Relaxed structures from a DFT study of interstitial O in Sb2S3 (Pnma)

They can include metastable forms and reference structures, such as a clean host or a free molecule. Learned potentials proposed many of the starting structures, and made any amorphous part.

A periodic cell (OS36Sb24, charge -2), relaxed in r2SCAN+rVV10 with forces of up to 0.13 eV/Å left:
61
Lattice="0 0 -11.2231 0 -11.4668 0 -11.522 0 0" pbc="T T T"
Sb -3.814 -10.202 -11.098
Sb -0.039 -10.197 -11.098
Sb -9.578 -6.964 -10.457
Sb -5.794 -6.966 -10.462
S -9.55 -1.404 -10.303
S -5.822 -1.417 -10.296
S -1.956 -1.447 -10.178
Sb -1.919 -6.42 -10.115
O -1.921 -4.312 -9.476
S -9.615 -9.2 -9.415
S -5.759 -9.196 -9.412
S -1.927 -9.057 -9.406
Sb -3.644 -3.105 -9.376
Sb -0.231 -3.068 -9.36
Sb -7.689 -2.566 -9.212
S -7.682 -6.284 -8.682
S -11.422 -6.272 -8.564
S -3.944 -6.266 -8.568
S -11.51 -0.537 -7.42
S -7.677 -0.549 -7.45
S -3.84 -0.543 -7.413
Sb -11.51 -8.377 -7.084
Sb -3.818 -8.37 -7.094
Sb -7.661 -8.29 -7.098
S -9.598 -3.468 -6.537
S -5.733 -3.465 -6.548
S -1.899 -3.405 -6.527
S -9.582 -7.189 -5.878
S -5.741 -7.19 -5.873
S -1.899 -7.202 -5.893
Sb -9.646 -1.113 -5.806
Sb -5.716 -1.113 -5.806
Sb -1.92 -1.042 -5.815
Sb -11.47 -4.519 -4.895
Sb -7.654 -4.534 -4.857
Sb -3.847 -4.514 -4.898
S -7.715 -10.013 -4.522
S -3.872 -9.972 -4.474
S -0.021 -9.972 -4.475
S -7.669 -2.315 -3.802
S -3.813 -2.305 -3.777
S 0 -2.312 -3.766
Sb -9.616 -8.902 -3.2
Sb -5.802 -8.911 -3.193
Sb -1.95 -8.892 -3.157
S -9.582 -5.195 -3.083
S -5.74 -5.198 -3.09
S -1.907 -5.223 -3.09
Sb -1.91 -3.098 -1.883
S -5.771 -10.951 -1.721
S -9.619 -10.94 -1.721
S -1.93 -10.917 -1.693
Sb -9.505 -3.092 -1.688
Sb -5.822 -3.097 -1.692
S -11.496 -8.016 -0.987
S -3.882 -8.023 -1.001
S -7.685 -8.052 -0.926
S -11.428 -4.256 -0.419
S -3.91 -4.279 -0.425
S -7.657 -4.287 -0.345
Sb -7.697 -10.429 -0.003

A periodic cell (OS36Sb24, charge +2), relaxed in r2SCAN+rVV10 with forces of up to 0.38 eV/Å left:
61
Lattice="0 0 -11.2231 0 -11.4668 0 -11.522 0 0" pbc="T T T"
Sb -4.025 -10.296 -11.198
Sb -0.15 -10.293 -11.12
Sb -9.725 -6.915 -10.501
Sb -2.021 -6.918 -10.488
Sb -5.865 -6.844 -10.302
S -1.792 -1.461 -10.168
S -9.496 -1.449 -10.119
S -5.611 -1.371 -10.108
S -5.898 -9.184 -9.541
S -9.661 -9.137 -9.42
S -2.031 -9.147 -9.411
Sb -11.393 -2.628 -8.936
Sb -3.709 -2.558 -8.935
S -0.077 -6.196 -8.752
Sb -7.55 -2.518 -8.84
S -7.739 -6.213 -8.654
S -3.974 -6.247 -8.678
S -11.416 -0.602 -7.379
S -7.524 -0.485 -7.371
Sb -0.077 -8.237 -7.331
S -3.593 -0.523 -7.294
Sb -3.936 -8.262 -7.078
Sb -7.768 -8.229 -7.104
S -1.773 -3.567 -6.687
S -9.431 -3.459 -6.615
S -5.62 -3.408 -6.582
S -9.728 -7.225 -5.887
S -1.995 -7.165 -5.94
S -5.828 -7.122 -5.83
Sb -1.734 -1.334 -5.71
Sb -9.432 -1.176 -5.631
Sb -5.623 -1.147 -5.588
S -0.931 -10.247 -5.029
Sb -7.481 -4.516 -4.863
Sb -11.334 -4.581 -4.844
Sb -3.648 -4.551 -4.835
O -10.942 -10.443 -4.62
S -7.753 -10.002 -4.494
S -4.012 -9.932 -4.463
S -3.569 -2.18 -3.95
S -11.452 -2.225 -3.947
S -7.522 -2.256 -3.842
Sb -9.663 -9.092 -3.172
Sb -5.918 -8.822 -3.224
Sb -2.168 -8.922 -3.102
S -9.475 -5.173 -3.096
S -1.779 -5.189 -3.084
S -5.57 -5.117 -3.078
S -9.762 -11.081 -1.707
S -1.964 -10.974 -1.724
S -5.862 -10.916 -1.74
Sb -9.476 -3.168 -1.569
Sb -5.618 -3.118 -1.55
Sb -1.785 -3.182 -1.522
S -7.954 -8.115 -1.179
S -3.905 -8.045 -1.039
S -0.094 -8.013 -0.901
S -11.372 -4.297 -0.29
S -3.711 -4.254 -0.258
S -7.531 -4.22 -0.334
Sb -7.818 -10.324 -0.024

A periodic cell (OS36Sb24, charge -1, atomic moments summing to 0.7 μB), relaxed in r2SCAN+rVV10 with forces of up to 0.12 eV/Å left:
61
Lattice="0 0 -11.2231 0 -11.4668 0 -11.522 0 0" pbc="T T T"
Sb -7.711 -10.412 -11.218
Sb -3.828 -10.21 -11.1
Sb -0.049 -10.205 -11.102
Sb -5.797 -6.97 -10.457
Sb -9.584 -6.971 -10.446
S -9.536 -1.408 -10.288
S -5.787 -1.422 -10.28
S -1.945 -1.459 -10.152
Sb -1.92 -6.486 -10.122
O -1.915 -4.346 -9.508
S -9.616 -9.202 -9.403
S -5.767 -9.193 -9.403
S -1.937 -9.069 -9.393
Sb -3.625 -3.151 -9.379
Sb -0.23 -3.118 -9.384
Sb -7.673 -2.585 -9.206
S -7.688 -6.268 -8.676
S -11.427 -6.28 -8.568
S -3.946 -6.271 -8.578
S -7.656 -0.536 -7.465
S -11.49 -0.533 -7.412
S -3.817 -0.526 -7.416
Sb -11.512 -8.369 -7.062
Sb -3.826 -8.359 -7.076
Sb -7.665 -8.268 -7.098
S -9.596 -3.461 -6.551
S -5.722 -3.455 -6.557
S -1.892 -3.428 -6.554
S -9.593 -7.182 -5.857
S -5.743 -7.18 -5.853
S -1.906 -7.193 -5.877
Sb -1.877 -1.087 -5.851
Sb -9.589 -1.118 -5.807
Sb -5.701 -1.117 -5.81
Sb -11.465 -4.514 -4.887
Sb -7.663 -4.516 -4.867
Sb -3.847 -4.513 -4.887
S -7.729 -10.018 -4.517
S -3.875 -9.981 -4.472
S -0.042 -9.983 -4.473
S -7.67 -2.271 -3.82
S -3.814 -2.279 -3.785
S -0.011 -2.265 -3.795
Sb -9.628 -8.916 -3.193
Sb -5.806 -8.93 -3.181
Sb -1.961 -8.897 -3.159
S -9.578 -5.164 -3.089
S -5.749 -5.17 -3.09
S -1.903 -5.196 -3.093
Sb -1.919 -3.066 -1.892
S -5.774 -10.966 -1.71
S -9.63 -10.95 -1.711
S -1.937 -10.924 -1.686
Sb -9.519 -3.075 -1.677
Sb -5.833 -3.088 -1.681
S -11.499 -8.02 -0.98
S -3.899 -8.028 -0.997
S -7.694 -8.057 -0.935
S -11.424 -4.255 -0.446
S -3.915 -4.266 -0.449
S -7.669 -4.265 -0.346

A periodic cell (OS36Sb24, charge +1, atomic moments summing to 0.7 μB), relaxed in r2SCAN+rVV10 with forces of up to 0.44 eV/Å left:
61
Lattice="0 0 -11.2231 0 -11.4668 0 -11.522 0 0" pbc="T T T"
Sb -7.733 -10.31 -11.213
Sb -3.933 -10.282 -11.215
Sb -0.086 -10.269 -11.188
Sb -9.644 -6.879 -10.497
Sb -1.953 -6.879 -10.502
Sb -5.809 -6.861 -10.384
S -9.58 -1.447 -10.158
S -5.738 -1.408 -10.17
S -1.897 -1.421 -10.185
S -5.816 -9.171 -9.507
S -9.629 -9.127 -9.455
S -1.967 -9.129 -9.456
Sb -11.5 -2.558 -8.93
Sb -7.65 -2.539 -8.907
Sb -3.811 -2.524 -8.936
S -0.023 -6.144 -8.765
S -7.721 -6.239 -8.676
S -3.913 -6.23 -8.717
Sb -0.038 -8.211 -7.353
S -11.498 -0.555 -7.377
S -7.632 -0.529 -7.381
S -3.784 -0.514 -7.369
Sb -7.726 -8.267 -7.159
Sb -3.898 -8.252 -7.163
S -9.555 -3.487 -6.644
S -1.885 -3.5 -6.648
S -5.713 -3.45 -6.613
S -1.974 -7.145 -5.984
S -9.684 -7.272 -5.888
S -5.8 -7.147 -5.895
Sb -1.887 -1.234 -5.675
Sb -9.544 -1.23 -5.64
Sb -5.726 -1.194 -5.622
S -0.679 -9.929 -5.014
Sb -11.456 -4.577 -4.866
Sb -7.609 -4.577 -4.865
Sb -3.78 -4.563 -4.872
S -7.651 -10.035 -4.509
S -3.923 -9.946 -4.5
O -10.782 -10.375 -4.433
S -11.489 -2.299 -3.886
S -7.624 -2.31 -3.873
S -3.788 -2.288 -3.88
Sb -5.823 -8.857 -3.25
Sb -9.531 -9.056 -3.2
Sb -2.123 -8.812 -3.163
S -9.554 -5.226 -3.112
S -5.71 -5.203 -3.104
S -1.876 -5.201 -3.109
S -1.918 -10.896 -1.792
S -9.645 -11.028 -1.699
S -5.795 -10.917 -1.738
Sb -9.553 -3.206 -1.602
Sb -5.71 -3.188 -1.592
Sb -1.875 -3.187 -1.591
S -7.798 -8.074 -1.086
S -3.896 -8.009 -0.978
S -0.034 -7.999 -0.961
S -11.469 -4.289 -0.328
S -7.625 -4.281 -0.324
S -3.789 -4.279 -0.307

A periodic cell (OS36Sb24, charge +4), relaxed in r2SCAN+rVV10 with forces of up to 0.35 eV/Å left:
61
Lattice="0 0 -11.2231 0 -11.4668 0 -11.522 0 0" pbc="T T T"
Sb -4.047 -10.237 -11.037
Sb -11.415 -10.068 -11
Sb -5.843 -6.876 -10.455
O -2.234 -1.286 -10.455
Sb -2.002 -6.858 -10.443
Sb -9.646 -6.804 -10.426
S -9.644 -1.516 -10.071
S -5.783 -1.504 -10.096
S -9.689 -9.139 -9.427
S -5.825 -9.118 -9.36
S -1.958 -9.097 -9.365
Sb -7.698 -2.672 -8.998
S -7.772 -6.288 -8.668
S -3.901 -6.197 -8.653
S -0.05 -6.188 -8.651
Sb -3.951 -2.542 -8.674
Sb -11.41 -2.589 -8.553
S -7.679 -0.511 -7.392
S -3.75 -0.423 -7.417
S -0.102 -0.446 -7.365
Sb -3.984 -8.275 -7.287
Sb -11.51 -8.243 -7.219
Sb -7.739 -8.253 -7.026
S -9.759 -3.347 -6.754
S -5.557 -3.33 -6.788
S -1.911 -3.453 -6.496
S -1.957 -7.19 -5.889
S -9.654 -7.165 -5.817
S -5.809 -7.196 -5.85
Sb -5.78 -1.055 -5.746
Sb -9.482 -1.076 -5.644
Sb -1.893 -1.14 -5.53
Sb -11.498 -4.559 -4.862
Sb -3.825 -4.562 -4.864
Sb -7.674 -4.675 -4.655
S -3.899 -10.059 -4.488
S -0.102 -10.057 -4.48
S -7.773 -10.025 -4.472
S -7.664 -2.257 -4.071
Sb -1.997 -8.646 -3.732
S -3.772 -2.365 -3.702
S -0.041 -2.335 -3.749
Sb -9.7 -8.897 -3.239
Sb -5.818 -8.915 -3.227
S -1.921 -5.401 -3.193
S -9.534 -5.173 -3.033
S -5.821 -5.186 -3.036
S -2.376 -11.34 -1.804
Sb -1.918 -3.406 -1.809
S -9.685 -10.918 -1.653
S -5.84 -10.948 -1.686
Sb -5.744 -3.114 -1.504
Sb -9.619 -3.128 -1.449
S -0.099 -7.973 -0.965
S -7.74 -8.011 -0.931
S -3.889 -8.044 -0.916
S -1.456 -1.071 -0.505
S -0.028 -4.29 -0.361
S -3.807 -4.204 -0.353
S -7.67 -4.264 -0.202
Sb -7.735 -10.33 -0.061

A periodic cell (OS36Sb24, charge +3, atomic moments summing to 0.7 μB), relaxed in r2SCAN+rVV10 with forces of up to 0.33 eV/Å left:
61
Lattice="0 0 -11.2231 0 -11.4668 0 -11.522 0 0" pbc="T T T"
Sb -4 -10.262 -11.038
Sb -11.399 -10.05 -11.008
Sb -5.807 -6.869 -10.431
Sb -1.988 -6.858 -10.45
Sb -9.628 -6.783 -10.42
O -2.192 -1.238 -10.195
S -9.66 -1.508 -10.106
S -5.794 -1.488 -10.135
S -9.654 -9.105 -9.419
S -1.961 -9.092 -9.368
S -5.834 -9.098 -9.33
Sb -7.71 -2.606 -8.959
Sb -3.96 -2.516 -8.719
S -7.755 -6.243 -8.65
S -3.891 -6.205 -8.639
S -0.043 -6.201 -8.648
Sb -11.418 -2.584 -8.575
S -7.703 -0.504 -7.412
S -3.771 -0.433 -7.411
S -0.113 -0.448 -7.384
Sb -3.98 -8.304 -7.297
Sb -11.488 -8.262 -7.219
Sb -7.723 -8.235 -7.069
S -9.751 -3.347 -6.799
S -5.611 -3.339 -6.842
S -1.931 -3.456 -6.541
S -5.795 -7.215 -5.853
S -1.946 -7.217 -5.901
S -9.65 -7.173 -5.822
Sb -9.547 -1.087 -5.672
Sb -5.781 -1.096 -5.724
Sb -1.923 -1.166 -5.524
Sb -3.859 -4.571 -4.928
Sb -0.012 -4.572 -4.865
Sb -7.694 -4.672 -4.67
S -3.874 -10.078 -4.467
S -0.092 -10.074 -4.46
S -7.758 -10.033 -4.471
S -7.694 -2.263 -4.088
S -3.88 -2.347 -3.857
S -0.015 -2.316 -3.836
Sb -1.981 -8.642 -3.727
Sb -9.678 -8.906 -3.24
Sb -5.81 -8.925 -3.232
S -1.946 -5.407 -3.236
S -9.566 -5.177 -3.055
S -5.825 -5.2 -3.072
Sb -1.946 -3.389 -1.793
S -9.667 -10.916 -1.654
S -5.816 -10.946 -1.684
S -2.292 -11.315 -1.626
Sb -5.766 -3.142 -1.512
Sb -9.633 -3.137 -1.446
S -0.068 -7.921 -0.952
S -3.877 -8.05 -0.9
S -7.721 -8.003 -0.938
S -0.035 -4.319 -0.369
S -3.852 -4.247 -0.346
S -1.402 -1.085 -0.275
S -7.684 -4.277 -0.241
Sb -7.712 -10.312 -0.052

A periodic cell (OS36Sb24, charge +2), relaxed in r2SCAN+rVV10 with forces of up to 0.37 eV/Å left:
61
Lattice="0 0 -11.2231 0 -11.4668 0 -11.522 0 0" pbc="T T T"
Sb -9.608 -6.903 -10.512
Sb -5.797 -6.932 -10.534
Sb -1.925 -6.862 -10.546
S -5.852 -1.636 -10.146
S -9.664 -1.49 -10.141
S -2.168 -1.221 -9.655
S -9.636 -9.162 -9.504
S -5.79 -9.164 -9.493
S -1.929 -9.096 -9.531
Sb -7.785 -2.666 -8.925
S -7.705 -6.24 -8.758
S -3.861 -6.232 -8.774
S -0.013 -6.189 -8.757
Sb -4.156 -2.969 -8.788
Sb -11.509 -2.623 -8.649
S -2.977 -0.178 -8.08
O -4.181 -1.201 -7.592
S -7.675 -0.601 -7.405
S -11.379 -0.533 -7.293
Sb -7.691 -8.25 -7.24
Sb -3.835 -8.219 -7.213
Sb -0.007 -8.197 -7.24
S -5.746 -3.546 -6.709
S -9.62 -3.458 -6.591
S -1.931 -3.405 -6.63
S -9.601 -7.157 -5.927
S -5.768 -7.181 -5.937
S -1.927 -7.139 -5.92
Sb -5.803 -1.319 -5.62
Sb -9.458 -1.14 -5.63
Sb -1.7 -1.187 -5.525
Sb -11.449 -4.587 -4.899
Sb -3.814 -4.632 -4.789
Sb -7.69 -4.685 -4.715
S -7.716 -10.084 -4.614
S -3.888 -10.091 -4.648
S -0.051 -10.06 -4.611
S -7.542 -2.279 -3.977
S -0.021 -2.27 -3.895
S -3.84 -2.355 -3.825
Sb -5.783 -8.997 -3.365
Sb -1.981 -8.991 -3.355
Sb -9.63 -8.978 -3.332
S -1.889 -5.217 -3.085
S -9.612 -5.078 -3.088
S -5.768 -5.238 -3.039
S -9.629 -10.967 -1.779
S -5.784 -10.988 -1.781
S -1.963 -10.985 -1.786
Sb -1.932 -3.145 -1.726
Sb -5.763 -3.146 -1.514
Sb -9.61 -3.032 -1.341
S -3.869 -8.01 -1.053
S -0.022 -8.021 -1.075
S -7.709 -8.042 -1.041
S -7.727 -4.324 -0.3
S -3.796 -4.2 -0.319
S -0.027 -4.182 -0.295
Sb -3.886 -10.267 -0.07
Sb -0.028 -10.258 -0.053
Sb -7.712 -10.29 -0.02

A periodic cell (OS36Sb24), relaxed in r2SCAN+rVV10 with forces of up to 0.59 eV/Å left:
61
Lattice="0 0 -11.2231 0 -11.4668 0 -11.522 0 0" pbc="T T T"
Sb -7.466 -10.455 -11.197
Sb -3.722 -10.251 -11.145
Sb -1.812 -6.865 -10.465
Sb -9.517 -6.948 -10.414
Sb -5.654 -6.888 -10.396
S -1.955 -1.418 -10.156
S -9.668 -1.45 -10.142
S -5.806 -1.442 -10.144
S -9.564 -9.16 -9.361
S -5.678 -9.14 -9.401
S -1.825 -9.12 -9.43
Sb -7.733 -2.533 -8.869
Sb -3.864 -2.52 -8.871
Sb -0.045 -2.531 -8.876
S -11.445 -6.209 -8.69
S -7.62 -6.227 -8.661
S -3.819 -6.214 -8.703
S -7.723 -0.51 -7.358
S -3.872 -0.504 -7.362
S -0.039 -0.513 -7.354
Sb -11.459 -8.259 -7.208
Sb -7.617 -8.256 -7.183
Sb -3.804 -8.238 -7.134
S -9.632 -3.418 -6.6
S -5.783 -3.419 -6.61
S -1.956 -3.424 -6.592
S -9.538 -7.17 -5.905
S -5.702 -7.158 -5.866
S -1.883 -7.124 -5.909
Sb -9.654 -1.162 -5.587
Sb -5.81 -1.162 -5.615
Sb -1.96 -1.153 -5.599
Sb -0.045 -4.545 -4.86
Sb -7.723 -4.543 -4.841
Sb -3.881 -4.535 -4.841
S -0.063 -9.966 -4.571
S -7.655 -10.018 -4.467
S -3.846 -10.016 -4.52
S -7.712 -2.278 -3.861
S -0.036 -2.281 -3.875
S -3.877 -2.27 -3.848
Sb -1.94 -8.867 -3.326
Sb -9.586 -8.835 -3.331
Sb -5.763 -8.912 -3.2
S -9.622 -5.175 -3.098
S -5.789 -5.186 -3.088
S -1.941 -5.18 -3.097
S -9.94 -11.088 -2.127
S -5.574 -10.954 -1.679
S -1.885 -10.887 -1.727
Sb -5.78 -3.174 -1.563
Sb -1.923 -3.177 -1.559
Sb -9.603 -3.171 -1.541
O -8.497 -0.029 -1.503
S -7.753 -8.235 -1.06
S -11.476 -7.984 -0.967
S -3.78 -7.987 -0.919
S -7.691 -4.281 -0.296
S -3.845 -4.277 -0.305
S -0.005 -4.293 -0.304
Sb -11.5 -10.264 -0.024

A periodic cell (OS36Sb24), relaxed in r2SCAN+rVV10 with forces of up to 0.23 eV/Å left:
61
Lattice="0 0 -11.2231 0 -11.4668 0 -11.522 0 0" pbc="T T T"
Sb -7.861 -10.44 -11.182
Sb -0.096 -10.27 -11.174
Sb -2.021 -6.886 -10.493
Sb -5.853 -6.96 -10.44
Sb -9.708 -6.889 -10.385
S -1.935 -1.438 -10.155
S -9.615 -1.475 -10.143
S -5.745 -1.465 -10.124
S -2.032 -9.151 -9.483
S -5.796 -9.176 -9.391
S -9.686 -9.119 -9.364
Sb -7.672 -2.562 -8.863
Sb -3.838 -2.556 -8.87
Sb -0.019 -2.552 -8.892
S -7.719 -6.235 -8.666
S -3.907 -6.226 -8.709
S -0.051 -6.228 -8.701
S -11.514 -0.536 -7.366
S -7.673 -0.531 -7.358
S -3.809 -0.537 -7.351
Sb -7.714 -8.277 -7.21
Sb -3.873 -8.255 -7.231
Sb -0.017 -8.253 -7.144
S -1.881 -3.455 -6.571
S -9.589 -3.442 -6.586
S -5.737 -3.436 -6.606
S -9.63 -7.174 -5.892
S -5.779 -7.197 -5.915
S -1.94 -7.135 -5.915
Sb -9.582 -1.172 -5.617
Sb -5.73 -1.184 -5.598
Sb -1.9 -1.18 -5.602
Sb -7.624 -4.558 -4.817
Sb -3.78 -4.574 -4.839
Sb -11.463 -4.549 -4.827
S -3.81 -9.977 -4.568
S -7.764 -10.025 -4.49
S -0.032 -10.018 -4.544
S -7.649 -2.283 -3.857
S -3.818 -2.304 -3.874
S -11.489 -2.289 -3.83
Sb -1.937 -8.861 -3.352
Sb -5.825 -8.836 -3.377
Sb -9.65 -8.915 -3.23
S -9.546 -5.196 -3.07
S -5.728 -5.185 -3.076
S -1.897 -5.192 -3.08
S -5.415 -11.068 -2.173
S -9.768 -10.948 -1.697
S -1.918 -10.896 -1.742
Sb -9.545 -3.173 -1.554
Sb -1.894 -3.178 -1.554
Sb -5.723 -3.178 -1.521
O -6.786 -0.001 -1.428
S -7.621 -8.234 -1.046
S -3.882 -7.987 -1.015
S -0.039 -7.992 -0.921
S -11.482 -4.275 -0.308
S -7.628 -4.288 -0.28
S -3.8 -4.296 -0.284
Sb -3.836 -10.269 -0.081

A periodic cell (OS36Sb24, charge +1, atomic moments summing to 0.7 μB), relaxed in r2SCAN+rVV10 with forces of up to 0.78 eV/Å left:
61
Lattice="0 0 -11.2231 0 -11.4668 0 -11.522 0 0" pbc="T T T"
Sb -0.053 -10.217 -11.219
Sb -7.434 -10.381 -11.142
Sb -9.493 -6.957 -10.467
Sb -1.812 -6.857 -10.473
Sb -5.638 -6.881 -10.426
S -9.688 -1.456 -10.131
S -5.815 -1.427 -10.141
S -1.952 -1.406 -10.137
S -9.556 -9.22 -9.457
S -1.817 -9.154 -9.469
S -5.646 -9.154 -9.435
Sb -7.745 -2.525 -8.861
Sb -3.873 -2.491 -8.856
Sb -0.046 -2.531 -8.848
S -11.438 -6.252 -8.707
S -7.611 -6.269 -8.694
S -3.794 -6.246 -8.704
S -7.725 -0.508 -7.348
S -3.881 -0.494 -7.339
S -0.045 -0.514 -7.333
Sb -11.452 -8.277 -7.21
Sb -7.618 -8.283 -7.186
Sb -3.796 -8.271 -7.129
S -9.632 -3.421 -6.604
S -5.788 -3.418 -6.605
S -1.967 -3.424 -6.582
S -9.525 -7.17 -5.927
S -5.706 -7.176 -5.89
S -1.859 -7.162 -5.915
Sb -9.648 -1.167 -5.593
Sb -5.807 -1.167 -5.596
Sb -1.963 -1.164 -5.576
Sb -7.714 -4.538 -4.818
Sb -3.875 -4.534 -4.835
Sb -0.036 -4.545 -4.847
S -7.664 -10.016 -4.47
S -3.839 -9.993 -4.534
S -0.016 -9.971 -4.524
S -0.041 -2.286 -3.863
S -7.715 -2.277 -3.843
S -3.882 -2.277 -3.835
Sb -9.573 -8.779 -3.365
Sb -1.931 -8.837 -3.322
Sb -5.753 -8.878 -3.249
S -9.626 -5.181 -3.084
S -5.793 -5.195 -3.08
S -1.942 -5.189 -3.093
S -9.94 -11.042 -2.119
S -1.894 -10.884 -1.759
S -5.602 -10.934 -1.714
Sb -5.782 -3.182 -1.554
Sb -9.608 -3.185 -1.513
Sb -1.929 -3.193 -1.547
O -8.572 -0.001 -1.384
S -7.709 -8.187 -1.036
S -11.488 -7.97 -0.996
S -3.774 -7.986 -0.961
S -7.691 -4.291 -0.276
S -3.852 -4.282 -0.288
S -0.016 -4.308 -0.284
Sb -3.75 -10.268 -0.009

A periodic cell (OS36Sb24, charge +3, atomic moments summing to 0.7 μB), relaxed in r2SCAN+rVV10 with forces of up to 0.68 eV/Å left:
61
Lattice="0 0 -11.2231 0 -11.4668 0 -11.522 0 0" pbc="T T T"
Sb -1.913 -6.869 -10.551
Sb -9.602 -6.912 -10.525
Sb -5.792 -6.94 -10.536
S -5.819 -1.65 -10.114
S -9.655 -1.546 -10.093
S -2.23 -1.182 -9.724
S -9.632 -9.169 -9.506
S -5.777 -9.177 -9.506
S -1.937 -9.103 -9.538
Sb -7.757 -2.721 -8.92
S -7.698 -6.241 -8.77
S -3.869 -6.217 -8.776
S -0.014 -6.194 -8.772
Sb -4.125 -3.014 -8.813
Sb -11.449 -2.626 -8.536
S -2.921 -0.194 -8.121
O -4.115 -1.146 -7.61
S -7.675 -0.604 -7.426
Sb -0.005 -8.2 -7.251
S -11.453 -0.499 -7.266
Sb -7.693 -8.245 -7.246
Sb -3.842 -8.193 -7.196
S -5.721 -3.522 -6.729
S -9.7 -3.408 -6.689
S -1.93 -3.411 -6.573
S -9.606 -7.159 -5.94
S -5.777 -7.166 -5.925
S -1.918 -7.125 -5.916
Sb -9.473 -1.086 -5.664
Sb -5.838 -1.291 -5.633
Sb -1.726 -1.241 -5.346
Sb -11.492 -4.626 -4.87
Sb -3.818 -4.621 -4.805
S -3.885 -10.072 -4.667
Sb -7.674 -4.7 -4.662
S -7.731 -10.093 -4.636
S -0.046 -10.069 -4.621
S -7.575 -2.265 -4.013
S -11.516 -2.286 -3.865
S -3.841 -2.35 -3.805
Sb -5.789 -8.992 -3.389
Sb -1.973 -8.975 -3.373
Sb -9.63 -8.991 -3.338
S -1.899 -5.226 -3.084
S -9.601 -5.08 -3.07
S -5.782 -5.215 -3.026
S -9.625 -10.975 -1.777
S -5.79 -10.995 -1.81
S -1.952 -10.986 -1.822
Sb -1.915 -3.165 -1.69
Sb -5.776 -3.107 -1.488
Sb -9.619 -3.033 -1.298
S -3.868 -7.996 -1.106
S -0.024 -8.024 -1.07
S -7.706 -8.05 -1.041
S -7.71 -4.312 -0.277
S -3.818 -4.207 -0.317
S -0.029 -4.219 -0.288
Sb -3.882 -10.257 -0.157
Sb -0.017 -10.265 -0.058
Sb -7.7 -10.291 -0.015

A periodic cell (OS36Sb24, charge +4), relaxed in r2SCAN+rVV10 with forces of up to 0.31 eV/Å left:
61
Lattice="0 0 -11.2231 0 -11.4668 0 -11.522 0 0" pbc="T T T"
Sb -4.018 -10.245 -11.014
Sb -11.385 -10.074 -11.002
Sb -5.796 -6.878 -10.452
Sb -1.962 -6.864 -10.443
Sb -9.603 -6.811 -10.425
O -2.119 -1.292 -10.45
S -9.68 -1.517 -10.084
S -5.811 -1.509 -10.094
S -9.664 -9.144 -9.423
S -5.808 -9.119 -9.358
S -1.931 -9.11 -9.373
Sb -7.735 -2.666 -9.001
S -7.747 -6.284 -8.668
S -3.873 -6.203 -8.653
S -0.029 -6.195 -8.653
Sb -11.454 -2.585 -8.566
Sb -3.986 -2.547 -8.646
S -7.721 -0.509 -7.398
S -3.779 -0.422 -7.414
S -0.129 -0.438 -7.375
Sb -3.968 -8.274 -7.27
Sb -11.49 -8.248 -7.215
Sb -7.718 -8.248 -7.024
S -9.792 -3.344 -6.766
S -5.597 -3.328 -6.785
S -1.946 -3.448 -6.504
S -5.787 -7.183 -5.852
S -1.94 -7.192 -5.886
S -9.637 -7.164 -5.819
Sb -9.55 -1.072 -5.662
Sb -5.842 -1.051 -5.736
Sb -1.932 -1.138 -5.533
Sb -3.859 -4.557 -4.853
Sb -0.006 -4.553 -4.874
Sb -7.698 -4.672 -4.657
S -3.882 -10.058 -4.489
S -0.081 -10.062 -4.477
S -7.749 -10.019 -4.473
S -7.697 -2.253 -4.083
S -0.06 -2.33 -3.769
Sb -1.976 -8.653 -3.729
S -3.795 -2.355 -3.703
Sb -9.678 -8.901 -3.23
Sb -5.8 -8.919 -3.212
S -1.944 -5.393 -3.197
S -9.56 -5.171 -3.043
S -5.842 -5.18 -3.034
S -2.363 -11.329 -1.794
Sb -1.934 -3.403 -1.804
S -5.815 -10.951 -1.679
S -9.659 -10.923 -1.655
Sb -5.762 -3.106 -1.497
Sb -9.642 -3.132 -1.447
S -0.076 -7.98 -0.968
S -3.869 -8.057 -0.907
S -7.714 -8.017 -0.932
S -1.397 -1.06 -0.528
S -0.045 -4.304 -0.363
S -3.821 -4.193 -0.349
S -7.691 -4.266 -0.206
Sb -7.709 -10.336 -0.056

A periodic cell (OS36Sb24, charge +3, atomic moments summing to 0.7 μB), relaxed in r2SCAN+rVV10 with forces of up to 0.45 eV/Å left:
61
Lattice="0 0 -11.2231 0 -11.4668 0 -11.522 0 0" pbc="T T T"
Sb -3.826 -10.367 -11.178
Sb -11.47 -10.288 -11.204
Sb -7.659 -10.323 -11.214
Sb -5.709 -6.968 -10.459
Sb -9.548 -6.929 -10.493
Sb -1.858 -6.969 -10.365
S -5.707 -1.563 -10.226
S -1.927 -1.563 -10.203
S -9.559 -1.448 -10.231
S -9.556 -9.177 -9.481
S -5.71 -9.213 -9.449
S -1.865 -9.234 -9.418
Sb -7.651 -2.735 -9.232
Sb -11.491 -2.651 -9.023
Sb -3.827 -2.611 -8.819
S -7.627 -6.258 -8.739
S -11.476 -6.234 -8.709
S -3.781 -6.234 -8.694
S -11.493 -0.54 -7.491
S -7.675 -0.688 -7.444
S -3.852 -0.538 -7.443
Sb -7.623 -8.247 -7.178
Sb -11.475 -8.232 -7.123
Sb -3.761 -8.248 -7.142
S -5.75 -3.482 -6.659
S -1.905 -3.418 -6.704
S -9.696 -3.482 -6.494
S -5.693 -7.171 -5.895
S -9.525 -7.141 -5.887
S -1.856 -7.152 -5.844
Sb -9.615 -1.039 -5.849
Sb -5.794 -1.136 -5.664
Sb -1.957 -1.144 -5.718
Sb -4.028 -4.52 -5.153
Sb -11.439 -4.466 -4.881
Sb -7.793 -4.682 -4.84
S -11.493 -10.056 -4.585
S -7.645 -10.067 -4.577
S -3.815 -10.098 -4.602
S -3.806 -2.361 -3.931
S -7.571 -2.355 -3.822
S -0.036 -2.248 -3.767
Sb -9.57 -8.987 -3.273
Sb -5.724 -9.033 -3.264
Sb -1.904 -9.034 -3.305
S -5.823 -5.266 -3.238
S -9.591 -5.166 -3.091
O -1.572 -4.662 -2.829
S -2.835 -5.539 -2.423
Sb -5.818 -3.124 -1.984
S -9.56 -10.985 -1.746
S -5.721 -11.04 -1.742
S -1.875 -11.02 -1.739
Sb -1.609 -2.759 -1.663
Sb -9.502 -3.059 -1.596
S -11.477 -8.051 -1.014
S -7.623 -8.062 -1.006
S -3.804 -8.142 -0.971
S -3.526 -4.573 -0.787
S -7.604 -4.232 -0.424
S -11.429 -4.125 -0.38
